DFT-PBEsol predicts that a (110) slab of GeSeSnTe [P4mm] (11.8 Å thin film) has an ionization potential of 4.37 eV. DFT-PBE gives a sheet of ordered SnSe0.25S0.75 [Pm] (2 monolayers) a theoretical E_g of 0.70 eV. When SnSe0.25S0.75 (alloy, orthorhombic, Pnma) is measured, the smallest direct gap is 1.2 eV (film, UV-Vis transmission). MACE-MPA-0 (machine-learned potential) predicts that CoFe2Ni [P4/mmm] has a K_0 of 151 GPa. rVV10 gives a sheet of ordered GeS0.5Se0.5 [P2_1/m] (2 monolayers) an energy of cleavage of 0.52 J/m^2. DFT-r2SCAN predicts that a neutral B interstitial in fluorite-type CoSi2 [Fm-3m] (48-atom cell, from the pure elements) has a ΔE_f of 1.54 eV. DFT-PBE gives a (0001) slab of hexagonal chromium disilicide (8.5 Å thin film) (remark: doubtful) a work function of 4.23 eV. In experiments on CrSi2 (P6222), the work function is 3.9 eV (approximate mid-value of reported values). PBE+D3(BJ) gives a sheet of platinum disulfide (PtS2) [P-3m1] (1 monolayer) (remark: doubtful) a hole conductivity effective mass (directional harmonic mean) of 0.755 m₀. optB88-vdW predicts that W substituting for Nb in TaNbC2 [P-6m2] (1 in 8) (remark: doubtful: it includes the strain energy of another functional's geometry) has a substitutional energy of 1.24 eV. DFT-HSE06 gives the (11-20) surface of SrCdSnH2 [P3m1] (9.5 Å film) a theoretical E_g of 0.93 eV. DFT-PBE gives AlN4ScY2 [R3m] a stiffness matrix element C33 of 379.2 GPa and a stiffness matrix element C44 of 110.3 GPa. DFT-r2SCAN gives a (101) film of Al2Cu (~10 Å thick, outermost Cu replaced by Ru) a work function of 4.68 eV. DFT-PBE gives Al12As13Ga6P3Si2 [P31m] (middle dopant pair) (remark: doubtful: it includes the strain energy of another functional's geometry) a pair interaction energy E_int (negative values indicate attraction) of -0.123 eV. optB88-vdW predicts that a neutral N vacancy (site 1 of 2) in BN [P-6m2] (36-atom cell) has a total magnetization of the cell of 0.970 Bohr magnetons and a max. atomic spin moment m_s of 0.171 Bohr magnetons. DFT-PBE gives a (10-10) slab of wurtzite indium antimonide [P6_3mc] (8.1 Å thin film) a conduction band minimum below the vacuum level of 3.88 eV. Experiment gives InSb (F-43m) an electron affinity of 4.59 eV (300 K). PBE0@PBE predicts that Cl3HRb4 [P4/mmm] has a theoretical direct gap E_g,dir of 5.308 eV. SevenNet-0+D3(BJ) (machine-learned potential) predicts that a neutral Be-on-Ge antisite in Li2Be2GeS [P4mm] (24-atom cell, from the pure elements) has a ΔE_f of 1.74 eV. DFT-PBEsol gives a (0001) slab of Mg2O8Pt3 [R-3m] (14.5 Å thin film) a specific surface energy of 0.70 J/m^2. rev-vdW-DF2 gives a sheet of HfSe2TaTe2 [Pm] (2 monolayers) (remark: doubtful) a work function of 4.59 eV. DFT-PBE gives a sheet of SnTe4Zr a work function of 5.23 eV. PBE+D3(BJ) gives a sheet of ordered W0.5Mo0.5Se2 [Pm] (4 monolayers) a mean nearest-neighbor separation of 2.532 Å, a thickness between the outermost atoms of 22.52 Å and a mean layer spacing of 6.386 Å. vdW-DF2 gives a sheet of PdTa2S3Se3 [Cm] (2 layers) a density of electronic states g(E) within roughly 0.2 eV on either side of the Fermi level of 0.128 states/eV per atom. LDA+U predicts that a (001) slab of tetragonal scheelite bismuth vanadate [I4_1/a] (5.8 Å thin film) has a specific surface energy of 0.68 J/m^2. DFT-PBEsol predicts that a (110) slab of Te4Zr5 [I4/m] (7.6 Å thin film) has a specific surface energy of 0.58 J/m^2. PET-OMat-S (machine-learned potential) predicts that Cu3TaSe2S2 [Cmm2] has a V/N of 22.2 Å3/atom.